fresnoite (Ba2TiSi2O8): calculated and measured properties

C12. Calculations give 94.9 GPa with r²SCAN. In the lab it is 58 GPa (fresnoite, 298 K).

C33. Calculations give 99.2 GPa with r²SCAN. Experiment gives 100 GPa (fresnoite, 298 K) and 83 GPa (fresnoite, 298 K, constant electric field).

Lattice constant c. Calculations give 5.313 Å with GGA-PBE, 5.107 Å with DFT-LDA and 5.215 Å with r²SCAN. In the lab it is 5.211 Å (fresnoite, single crystal, X-ray diffraction), 5.22 Å (fresnoite, ceramic, 298 K, Rietveld powder XRD), 5.21 Å (fresnoite, tetragonal, single crystal) and 5.63 Å (diffraction).